Calculated properties

compound; space group; system; theory; remark; result; expt.
orthorhombic TiSnS₄(110); Imma; 7.5 Å film; PBEsol; -; E_vac − E_VBM 6.10 eV; -
CuSe2; Pa-3; (001) surface, 12.0 Å film; PBE; -; density of electronic states g(E) within roughly 0.2 eV on either side of the Fermi level 0.556 states/eV per atom; -
orthorhombic perovskite LaScO₃(001); -; 11.3 Å film; r2SCAN+D3(BJ)-ATM; -; E_vac − E_VBM 5.80 eV; -
orthorhombic Fe₂Ni(010); Immm; 8.4 Å film; r2SCAN; -; "density of electronic states g(E) within roughly 0.2 eV on either side of the Fermi level 0.759 states/eV per atom; spin polarization ratio near the Fermi energy -64.56 %; largest single-site spin moment (m_max) 3.057 Bohr magnetons"; -
HfZrSe4; C2/m; sheet, 2 layers; HSE06@PBE; -; electron affinity 4.78 eV; -
InP(110); -; 6.3 Å film; PBE; -; specific surface energy 0.62 J m⁻²; surface energy 0.86 J/m² ((110) face, fracture surface energy)
tetragonal YNi₂Si₂; I4/mmm; -; LDA; -; density of electronic states g(E) within roughly 0.4 eV on either side of the Fermi level 0.589 states/eV per atom; -
ordered CrI₂.₅Cl₀.₅; -; 2D form; revPBE; doubtful: it includes the strain energy of another functional's geometry; mixing energy relative to isostructural CrCl₃ and CrI₃ sheets 9.956 meV per atom; -
rhombohedral ordered Ga₀.₅Al₀.₅As₀.₅Sb₀.₅; R3m; -; PBEsol; -; "a 4.171 Å; lattice parameter c 20.48 Å; density ρ 4.736 g/cm³; mean nearest-neighbour distance 2.508 Å; smallest interatomic separation 2.459 Å"; -
rhombohedral ordered Cd₀.₅Zn₀.₅Te(11-20); R3m; 4.5 Å film; PBE; -; E_vac − E_VBM 5.43 eV; -
rhombohedral GaAlNAs; R3m; -; PBE; -; enthalpy of formation -0.31 eV/atom; -
Cu₂Al₃; -; (010)-oriented film, about 9 Å thick ({331} on the underlying cubic axes), with Sn for the outermost Al; optB88-vdW; -; density of electronic states g(E) within roughly 0.2 eV on either side of the Fermi level 0.355 states/eV per atom; -
tetragonal Mo₂CuNiAl₈; P4/mmm; -; PBEsol; -; enthalpy of formation -0.23 eV/atom; -
dhcp Cu; -; -; PBEsol; -; "density of electronic states g(E) within roughly 0.2 eV on either side of the Fermi level 0.315 states/eV per atom; average Fermi velocity 10.14 10⁵ m/s"; -
CdSeO3; Pnma; N substituting for O (1-fold site), 4.17% N; PBEsol; -; "a 6.288 Å; unit-cell edge length b 8.099 Å; lattice parameter c 5.326 Å; average distance from the impurity site to its closest neighbour 1.754 Å; relative change in mean atomic volume 0.380 %"; -
monoclinic Sc₃GaIn₂N₆; Pm; -; PET-OMat-S (machine-learned potential); -; elastic-constant Debye temperature TD 523.0 K; -
rhombohedral NaTiO₂; R3m; V_{Ti}⁰ defect, 28-atom cell; PBEsol; doubtful: the average over energy may be far from the value at the Fermi level itself, and can even change the other way; density of electronic states g(E) within roughly 0.4 eV on either side of the Fermi level 0.344 states/eV per atom; -
hexagonal Mg₂PCl(11-20); P-6m2; 11.2 Å film; LDA; -; E_vac − E_VBM 5.16 eV; -
cubic Ca₆N₂SbAs; Fm-3m; -; LDA; -; electron effective mass 0.20 m_e; -
monoclinic AlB₂N₂P; Cm; V_{P}⁰ defect, 36-atom cell; PBE+D3(BJ); doubtful; "total magnetization of the cell 0.333 Bohr magnetons; largest single-site spin moment (m_max) 0.026 Bohr magnetons"; -
orthorhombic SnSi₅; Fmm2; -; r2SCAN; -; "calculated largest spacing between adjacent energy levels near the Fermi level 0.304 eV; calculated energy separation between the highest filled and lowest empty states 0.304 eV"; -
tetragonal MnFe; P4/mmm; -; MACE-MPA-0 (machine-learned potential); -; atomic volume 10.8 Å^3/atom; -
anti-CdI2-type Ti₂O(10-10); P-3m1; 5.2 Å film; PBE; -; work function 3.55 eV; -
anti-Ruddlesden–Popper Ca₄As₂O(100); I4/mmm; 11.2 Å film; WC; doubtful: it includes the strain energy of another functional's geometry; specific surface energy 1.06 J m⁻²; -
triclinic AlIn₅WO₁₂; P1; -; MACE-MPA-0+D3(BJ) (machine-learned potential); -; "G_Hill 61.11 GPa; VRH Young's modulus 163.2 GPa; maximum zone-centre vibrational frequency of the computational cell 824.6 cm-1; Al₆WO₁₂–In₆WO₁₂ mixing energy (R-3 endmembers as reference) 22.32 meV per atom; ν_VRH 0.335; polycrystalline P-wave velocity 5.908 km/s"; -
orthorhombic TaNb₂CN₂; Immm; -; PET-OMAD-S (machine-learned potential); -; bulk modulus 292 GPa; -
monoclinic GeSiN₂O(010); Cm; 6.0 Å film; HSEsol; -; calculated E_gap 3.33 eV; -
cubic Ti₄C₃N; Pm-3m; F_{N} defect, 1 in 4; PBEsol; -; "a 4.287 Å; average bond length at the dopant site (6 nearest neighbors) 2.289 Å; relative change in mean atomic volume 1.260 %"; -
monoclinic MoSTe; Cm; Sc_{Mo} defect (site 1 of 3), 1 in 9; PBE+D3(BJ); -; "a 13.48 Å; unit-cell edge length b 3.306 Å; lattice parameter c 9.958 Å; average bond length at the dopant site (6 nearest neighbors) 2.756 Å; relative change in mean atomic volume 1.206 %"; -
ZnSiN2; P3m1; (11-20) surface, 9.2 Å film; PBE; -; electron affinity 4.12 eV; -
6R-CaSi2; R-3m; -; PET-MAD-S 1.6 (machine-learned potential); -; enthalpy of formation -0.42 eV/atom; formation enthalpy -113 kJ/mol (give or take 0.017, at 298 K, from vapour pressures by Knudsen effusion)
hexagonal Re₃Co(10-10); P6₃/mmc; 4.6 Å film; PBE; -; work function 4.68 eV; -